Simulation summary

## LaIn₃ (Pm3̄m, no. 221)
GGA-PBE results
mean atomic volume: 28 Å³ per atom

## YGa2N3 (P3m1)
PET-OMat-S (machine-learned potential) results
mean atomic volume: 14 Å³ per atom

## CoCuGeSi (Pmc21), +1.2% uniaxial strain along [010]
AM05 results
mean atomic volume: 13 Å³ per atom

## Co3PdSi4 (R3)
MACE-MPA-0 (machine-learned potential) results
mean atomic volume: 12 Å³ per atom

## CsRbCl₂ (P3̄m1, no. 164)
vdW-DF-cx results
mean atomic volume: 38 Å³ per atom

## SnO₂ (P3₂21, no. 154)
MACE-MPA-0 (machine-learned potential) results
mean atomic volume: 19 Å³ per atom
experiment: SnO2 (P42/mnm): volume 11.92 Å³/atom (diffraction)

## YGa₂Al₃N₆ (Cm, no. 8)
GGA-PBE results
mean atomic volume: 12 Å³ per atom

## L12 TiPt₃
GGA-PBEsol results
mean atomic volume: 15 Å³ per atom
experiment: volume 14.80 Å³/atom (diffraction)